Simulation summary

EAM (force field) predicts that Co₂Ta₂TiZr (space group Cmmm) ((1,1) superlattice) has a volume of 16.3 Å³/atom. r2SCAN meta-GGA predicts that Al₂GaInSb₄ (space group P222) has a volume of 24.5 Å³/atom. MACE-MPA-0 (machine-learned potential) gives BaSrCu2Si4 (space group C2/m) (2 + 2 superlattice) a volume of 20.4 Å³/atom. DFT (PBEsol) gives SnInTi₆ (space group P2₁/m) ((2,2) superlattice) a volume of 17.4 Å³/atom. MACE-MPA-0 (machine-learned potential) gives sodium niobium oxide (space group P4mm) a volume of 13.2 Å³/atom. Experiment gives NaNbO3 (Pbcm) a volume of 11.88 Å³/atom (diffraction). SevenNet-0 (machine-learned potential) predicts that V4MoWMnFe (space group Pm) (2 + 2 superlattice) has a volume of 13.2 Å³/atom. DFT (PBEsol) gives LiIr2Si (space group Fm-3m) a volume of 11.9 Å³/atom. SevenNet-0 (machine-learned potential) gives Au₂Ti (space group I4/mmm) a volume of 17.3 Å³/atom. Measurements on it find a volume of 16.74 Å³/atom (diffraction). DFT (PBEsol) gives HfTiInAl (space group P4mm) a volume of 18.3 Å³/atom. r2SCAN meta-GGA predicts that PdNiNb (space group Pmmn) ((2,2) superlattice) has a volume of 14.3 Å³/atom. MACE-MPA-0 (machine-learned potential) predicts that SnSiO₄ (space group Cmmm) has a volume of 10.2 Å³/atom. EAM (force field) predicts that Pd₃Ni₃Co₂Fe₂ (space group Pc) ((2,2) superlattice) has a volume of 12.5 Å³/atom. PET-OMat-S (machine-learned potential) gives Au₄Pd₄PtBa₃ (space group C2/m) ((1,1) superlattice) a volume of 22.2 Å³/atom. DFT (PBEsol) predicts that Au₄K₂AsP (space group Pc) ((2,2) superlattice) has a volume of 30.5 Å³/atom. r2SCAN meta-GGA predicts that PbSnBa₂O₆ (space group P4/mmm) ((2,2) superlattice) has a volume of 14.9 Å³/atom. HSE06 hybrid DFT predicts that GaZnTi (space group P6₃/mmc) has a volume of 15.2 Å³/atom. DFT (PBEsol) gives Pt₂Fe₄NbTa (space group P4/mmm) ((1,1) superlattice) a volume of 13.2 Å³/atom. HSE06+D3 predicts that berndtite (tin(IV) sulfide) (space group P3̄m1) has a volume of 23.4 Å³/atom. MACE-MPA-0 (machine-learned potential) predicts that Ni₅Ti (space group Cmmm) has a volume of 11.5 Å³/atom. MACE-MPA-0 (machine-learned potential) predicts that SnGaPtBaGe (space group Aem2) ((1,1) superlattice) has a volume of 24.1 Å³/atom. MACE-MPA-0 (machine-learned potential) predicts that Cs3CuAgI (space group P4/mmm) (1 + 1 superlattice) has a volume of 46.8 Å³/atom. r2SCAN meta-GGA gives niobium monoarsenide (space group I4₁md) a volume of 17.6 Å³/atom. When it is measured, the volume is 17.39 Å³/atom (diffraction). r2SCAN meta-GGA gives Bi₂Eu₂Sr (space group P3̄m1) a volume of 38.7 Å³/atom. DFT (PBEsol) gives FeZr₆Se₂ (space group P6̄2m) a volume of 18.7 Å³/atom. r2SCAN meta-GGA predicts that cubic perovskite NbBaO₃ (space group Pm3̄m) has a volume of 13.8 Å³/atom. In experiments on it, the volume is 13.18 Å³/atom (diffraction). DFT (PBEsol) gives In₂Cu₂Mg₄SrBa (space group P4mm) ((1,1) superlattice) a volume of 25.3 Å³/atom. optPBE-vdW gives purple plague (AuAl₂) a volume of 18.7 Å³/atom. In experiments on it, the volume is 18.00 Å³/atom (diffraction). DFT-LDA predicts that TaWS4 (space group R3m) (2 + 2 superlattice) has a volume of 17.2 Å³/atom. PBEsol+D3(BJ) gives Al₂SbAs (space group P4̄2₁m) ((2,2) superlattice) a volume of 26.4 Å³/atom. GFN1-xTB (tight binding) predicts that NiAs-type aluminium arsenide (remark: doubtful: it relaxed to a cell whose proportions differ from the given one's by over 8%) has a volume of 16.7 Å³/atom. Measurements on AlAs (F-43m) find a volume of 22.67 Å³/atom (diffraction). r2SCAN+D3(BJ) gives Mo2S2SeTe (space group P3m1) a volume of 20.1 Å³/atom. DFT (PBEsol) predicts that Sn₄Pb₂S₄TeSe (space group Cm) ((2,2) superlattice) has a volume of 27.5 Å³/atom.